Simulation summary

| compound | symmetry | system | method | result | measured |
|---|---|---|---|---|---|
| CaBi2Te4 | R-3m | - | AMSET without the carriers' screening of phonons (r²SCAN's bands fitted to HSE06's, with spin-orbit coupling) | μ_n at 600 K from AMSET 106 cm²/Vs; peak n-type thermoelectric power factor S²σ at 600 K from AMSET 4.7 μW/(cm K²); S (AMSET, n_e = 10¹⁹ cm⁻³, T = 600 K) -165 uV/K; peak dimensionless figure of merit for electron carriers at 600 K with an assumed phonon thermal conductivity κ_ph 0.22; electron mobility μ_e at 600 K along the second-highest-mobility axis (AMSET) 154 cm²/Vs; inverse electron lifetime due to polar phonons in the impurity-free crystal at 600 K 98.7 per ps | - |
| Sn4AuK3 | Pmmn | - | HSE | calculated electronic band gap 0.71 eV | - |
| chalcopyrite CdSiAs2 | I-42d | - | r²SCAN+rVV10 | κ_L along the highest-κ direction at 300 K (r2SCAN, BTE) 7.89 W m⁻¹ K⁻¹ | - |
| Zr2NbSi2 | P4/mbm | - | r²SCAN | shear modulus μ 111 GPa; modulus of elasticity 270 GPa | - |
| MoNb2Hf | Immm | (015) facet | r²SCAN | surface energy σ 2.40 J m-2 | - |
| TiLi11As5 | Cm | - | HSE | calculated electronic band gap 1.10 eV | - |
| trirutile cobalt(II) tantalate | - | - | r²SCAN+U | calculated electronic band gap 3.14 eV | optical gap 3.22 eV (taking the gap as direct, at an unstated temperature, by diffuse reflectance, on a powder) |
| CuAl2-type iron hemiboride | - | - | phonons alone in PBEsol, with the spins held in order, at 300 K | mean free path of conduction electrons at 300 K limited by lattice vibrations alone 6.5 nm; resistivity due to electron-phonon scattering at 300 K 16.53 μΩ·cm | resistivity 38 μΩ cm (293 K) |
| MgLi8 | R-3 | - | r²SCAN | ΔE_f -0.01 eV/atom | - |
| AlGa2Y6 | Immm | element: Al | r²SCAN | average Al 2p3/2 screening shift -0.01 eV | - |
| TiMg6O8 | Fm-3m | - | r²SCAN | ΔE_f -3.03 eV/atom | - |
| WTi4N4 | I4/m | - | the Boltzmann equation for a metal (on r²SCAN's electron-phonon coupling, with PBEsol's spin-orbit correction) | conduction-electron mean free path at 300 K calculated with r2SCAN plus any correction for spin-orbit interaction 6.5 nm; resistivity due to phonon scattering at 300 K, calculated with the r2SCAN functional and any correction for spin-orbit interaction 27.63 μΩ·cm; r2SCAN resistivity of a square wire of width 8 nm at 300 K, including any spin-orbit correction 36.0 μΩ·cm; Drude momentum relaxation time of electrons at 300 K in r2SCAN, with any spin-orbit coupling correction included 11.9 fs; ratio of the largest to the smallest principal resistivity 2.19; phonon-limited resistivity along the most conductive direction at 300 K 22.63 μΩ·cm | - |